Calculated properties

tetragonal Al4NP3 (P-4m2), keeping the Ga4NP3 lattice
functional: GW (G₀W₀@r2SCAN)
theoretical smallest direct gap: 2.046 eV

hexagonal molybdenum dinitride (P63/mmc)
functional: DD-RSH-CAM
theoretical smallest direct gap: 1.455 eV

33R-SiC (R3m), +1% biaxial strain in the (11-20) plane, other dimensions held
functional: PBEsol+D3(BJ)
theoretical smallest direct gap: 2.962 eV
experiment: unstrained SiC (3C, F-43m): smallest direct gap = 6.0 eV (298 K)

monoclinic Na2LaBiS4 (P2/m), +1% axial strain in the [100] direction
functional: optB86b-vdW
theoretical smallest direct gap: 2.159 eV

cubic Ba2ZrSnO6 (Fm-3m), external pressure of 3 GPa
functional: AM05
theoretical smallest direct gap: 4.356 eV
experiment: BaZr0.5Sn0.5O3 (alloy, Pm-3m) at ambient pressure: band gap = 4.2 eV (UV-vis diffuse reflectance at room temperature)

CsBaSbBr6 (P312)
functional: LDA
remark: doubtful: it relaxed to a cell whose proportions differ from the given one's by over 8%
theoretical smallest direct gap: 2.917 eV

trigonal Sr2CdO3 (P-3m1)
functional: MGGAC
theoretical smallest direct gap: 3.217 eV

AlGa3S6 (P1)
functional: B3LYP
theoretical smallest direct gap: 3.163 eV

SrGeTeO6 (P312), on the lattice of SrSnTeO6
functional: GGA-PBEsol
theoretical smallest direct gap: 2.492 eV

trigonal InGa3PAs3 (P3m1)
functional: revPBE0
theoretical smallest direct gap: 1.504 eV

tetragonal CsK3H4 (I4/mmm), (001) biaxial strain, ε = +1.6%
functional: WC
theoretical smallest direct gap: 2.489 eV

rhombohedral CdBe6S7 (R3m)
functional: HSE
theoretical smallest direct gap: 2.810 eV
hole mass (harmonic mean over directions): 0.712 m_e

trigonal BaHfV2O8 (P-3m1), (10-10) biaxial strain, ε = +1%
functional: TPSSh
theoretical smallest direct gap: 4.103 eV

monoclinic MgCd2PClI2 (Pm)
functional: DD-r2SCANH
theoretical smallest direct gap: 3.160 eV

orthorhombic InAl4As3P2 (Imm2)
functional: HSE
theoretical smallest direct gap: 1.940 eV

tetragonal Al2Se5 (I4/m), ε = +2% along [100], all other strain components zero
functional: GGA-PBEsol
theoretical smallest direct gap: 1.786 eV